Simulation summary

CuIn<sub>2</sub>Ir (P4/mmm)
functional: DFT (PBEsol)
volume: 16.5 Å³ per atom

KLaS<sub>2</sub> (R-3m)
functional: PBEsol+D3(BJ)
volume: 27.2 Å³ per atom
lab value: volume 28.79 Å³/atom (300 K, diffraction)

cristobalite-like GeSe2 (I-42d)
functional: rSCAN
volume: 27.9 Å³ per atom

ordered Mg<sub>0.5</sub>Cd<sub>0.5</sub>Te (P-4m2)
functional: DFT (r2SCAN)
volume: 34.5 Å³ per atom

Pt, +1.5% (001) biaxial strain
functional: GFN1-xTB (tight binding)
volume: 17.3 Å³ per atom
lab value: unstrained Pt (Fm-3m): volume 15.09 Å³/atom (diffraction)

AlCu<sub>3</sub>La<sub>2</sub>O<sub>6</sub> (C2/m)
functional: DFT (PBEsol)
volume: 14.7 Å³ per atom

C<sub>2</sub>NTaZr<sub>2</sub> (P3m1)
functional: PET-OMAD-S (machine-learned potential)
volume: 11.8 Å³ per atom

ordered La<sub>3</sub>Al<sub>0.5</sub>In<sub>0.5</sub>N (Fm-3m)
functional: optB88-vdW
volume: 27.3 Å³ per atom

quartz (O<sub>2</sub>Si) (P3<sub>1</sub>21)
functional: PET-MAD-S 1.6 (machine-learned potential)
volume: 12.7 Å³ per atom
lab value: volume 13.03 Å³/atom (diffraction)

GeN<sub>2</sub>Zn (R-3m), +2.4% (0001) biaxial strain
functional: RPBE
volume: 10.5 Å³ per atom
lab value: unstrained GeN2Zn (Pna21): volume 11.40 Å³/atom (diffraction)

ordered Ge<sub>0.5</sub>Si<sub>0.5</sub>C (R3m), +2.4% (0001) biaxial strain
functional: DFT (PBEsol)
volume: 12.1 Å³ per atom

LuSe<sub>4</sub>V (I4<sub>1</sub>/amd)
functional: PET-OMAD-S+D3(BJ) (machine-learned potential)
volume: 25.0 Å³ per atom